Ga6P2NAs3 in No. 157 was studied in PET-OMat-S (machine-learned potential), where its atomic volume equals 20 Å3/atom. Within DFT-PBEsol, ordered AlP0.5Sb0.375As0.125 in No. 160 is found to have an atomic volume of 24 Å3/atom. Within DFT-PBEsol, ordered W0.75Mo0.25 in No. 65 is found to have an atomic volume of 16 Å3/atom. Within DFT-PBE, Zn3TeO2 in No. 36 is found to have an atomic volume of 17 Å3/atom. Within DFT-PBEsol, Ag2ClBr in R-3m is found to have an atomic volume of 21 Å3/atom. rutile tungsten dioxide in No. 136 was studied in DFT-PBE, where its atomic volume equals 11 Å3/atom. As measured, WO2 (P21/c) has a volume of 11.09 Å³/atom (diffraction). Within PET-OMat-S (machine-learned potential), Ca2AgGa in No. 38 (remark: doubtful: it relaxed to a cell whose proportions differ from the given one's by over 8%) is found to have an atomic volume of 27 Å3/atom. Within MACE-MPA-0 (machine-learned potential), CaAl2Si2 in No. 164 is found to have an atomic volume of 21 Å3/atom. As measured, CaAl2Si2 (P-3m1) has a volume of 21.11 Å³/atom (diffraction).